formula	space group	system	functional	remark	result	observed
tetragonal CuHg₂AlTe₄	I4̄	-	r2SCAN meta-GGA	-	electron effective mass m* 0.05 mₑ	-
WTaGe2Si2	Amm2	-	DFT-LDA	-	heat of formation -0.3 eV atom⁻¹	-
cubic Rb₂SeCl₆	Fm3̄m	with the lattice vectors of Rb₂SnCl₆	HSE06 hybrid DFT	-	calculated VBM–CBM gap 3.3 eV	-
monoclinic ordered Ta₀.₅Nb₀.₅WB	Pm	-	r²SCAN+D3(BJ)-ATM	-	density of states within about 0.4 eV of the Fermi energy 0.352 states/eV per atom	-
triclinic RbAsCl₃F	P1	-	HSE06 hybrid DFT	-	heat of formation -1.5 eV atom⁻¹	-
Ag2InSnSb2	R3m	-	r2SCAN meta-GGA	without LO-TO splitting	highest Γ-point phonon frequency 133 cm-1	-
trigonal VTiSiC₃	P3m1	at 3 GPa	BEEF-vdW	-	average volume per atom 12 A^3/atom	-
YFCl2	P63/mmc	on the lattice of YFBr2	B3PW91	-	calculated direct band gap 6.441 eV	-
tetragonal CaSc₂Pt₃	P4/mmm	-	SOGGA	-	minimum optical phonon frequency ω_min at the Γ point (imaginary modes negative) 57.89 cm-1	-
BaTiTa2O8	C2/m	on the lattice of BaTiV2O8	HSE06 hybrid DFT	-	avg. NN distance r_NN 1.904 Å; average Ta-site bond length (4 nearest neighbors) 1.837 Å	-
tetragonal Ag₂ZnIn	I4̄m2	-	HSE03	-	calculated VBM–CBM gap 0.0 eV	-
orthorhombic Ti₂N	Pnnm	with the lattice vectors of Hf₂N	DFT (PBEsol)	-	avg. NN distance r_NN 2.161 Å; average Ti-site bond length (3 nearest neighbors) 2.209 Å	-
BaAgAl6	P4/mmm	-	PBEsol+D3(BJ)	-	density of states within about 0.2 eV of the Fermi energy 0.296 states/eV per atom	-
hexagonal Ba₂Au₂SnAs	P6̄m2	-	DFT (PBEsol)	-	density of states within about 0.2 eV of the Fermi energy 0.548 states/eV per atom; Drude plasma energy ħω_p averaged over directions 3.006 eV; unscreened plasma energy in the basal plane 3.643 eV; Drude plasma energy ħω_p along the c axis 0.748 eV; directionally averaged resistivity–mean free path product 29.14 10⁻¹⁶ Ω m²; (ρλ)_ab 20.98 10⁻¹⁶ Ω m²	-
tetragonal Cd₂ZnSeTe₂	I4̄m2	with the lattice vectors of Hg₂ZnSeTe₂	HSE06 hybrid DFT	-	calculated direct band gap 1.468 eV	-
trigonal TaPt₂S₂Se₄	P3m1	-	DFT-LDA	-	density of states within about 0.2 eV of the Fermi energy 0.278 states/eV per atom	-
B1 ZnO	-	+1% strain applied along the [001] axis	DFT-LDA	-	average volume per atom 9 A^3/atom	unstrained ZnO (P63mc): volume 11.80 Å³/atom (diffraction)
Sc3RuRh2	P-3m1	-	WC	-	calculated VBM–CBM gap 0.0 eV	-
6H-SiC	P63mc	-	r2SCAN meta-GGA	-	unit cell dimension a 3.078 Å; unit-cell parameter c 15.10 Å; D_calc 3.225 g/cm³; avg. NN distance r_NN 1.885 Å; minimum first-shell coordination distance d_min of C 1.884 Å; longest center-to-vertex distance in the C coordination polyhedron 1.893 Å	a = 3.082, c = 15.112 Å (6H), density 3.2 g/cm³ (α (6H))
3R-MoSe₂	-	-	r²SCAN+rVV10	-	average volume per atom 21 A^3/atom	-
rhombohedral Mo₂PdTe₃Se₃	R3	-	r²SCAN+rVV10	-	total magnetic moment per atom 0.4 Bohr magnetons per atom	-
tetragonal Au₃GaBi₂	I4/mmm	with the lattice vectors of Au₃SnBi₂	DFT (PBEsol)	without LO-TO splitting	highest Γ-point phonon frequency 170 cm-1	-
rhombohedral CuAlSn₂O₆	R3	at 8 GPa	r2SCAN meta-GGA	-	density of states within about 0.2 eV of the Fermi energy 0.604 states/eV per atom	-
rhombohedral ordered Ca₀.₅Ba₀.₅Se	R3̄m	-	HSE06 hybrid DFT	-	calculated VBM–CBM gap 2.8 eV	-
tetragonal CaAl₂S₄	I422	-	PBEsol+SOC	-	minimum optical phonon frequency ω_min at the Γ point (imaginary modes negative) 75.16 cm-1	-
tetragonal ordered Sn₀.₂₅Ge₀.₇₅	P4̄m2	+0.5% (001) biaxial strain	MN15-L	doubtful: the gap is so narrow that the bands may be crossed or inverted	calculated direct band gap 0.021 eV	-
cubic MnCo₂Sn	Fm3̄m	shear strain of +2.25% between the [110] and [001] directions	r2SCAN meta-GGA	-	density of states within about 0.2 eV of the Fermi energy 0.434 states/eV per atom; ⟨v_F⟩ 4.834 10⁵ m/s; spin polarization near the Fermi level 17.87 %; largest single-site spin moment (m_max) 3.460 μB; elastic strain energy 2.491 meV per atom; tangential stress 2.744 GPa	unstrained MnCo2Sn (L2_1, Fm-3m): ordered moment 3.6 μB (for Mn)
monoclinic Cs₂SrZn₂Se₄	C2/m	-	PET-OMAD-S+D3(BJ) (machine-learned potential)	-	bulk modulus B_0 30 GPa	-
hexagonal Ta₄Mo₃	P6/mmm	-	PBEsol+DMFT	-	highest long-lived on-site d-electron moment in the paramagnetic (PM) phase 0.023 μB; largest instantaneous d-electron local moment 1.744 μB; quasiparticle mass enhancement 1/Z 1.031	-
orthorhombic LuScTe₂BrCl	Pmm2	-	r2SCAN meta-GGA	doubtful: it includes the strain energy of another functional's geometry	heat of formation -1.8 eV atom⁻¹	-
hexagonal EuSi₂	P6/mmm	-	M06-SX	not the ground state	total magnetic moment per atom 2.3 Bohr magnetons per atom	-
L12 TiPd₃	-	-	HSE06 hybrid DFT	-	calculated VBM–CBM gap 0.0 eV	-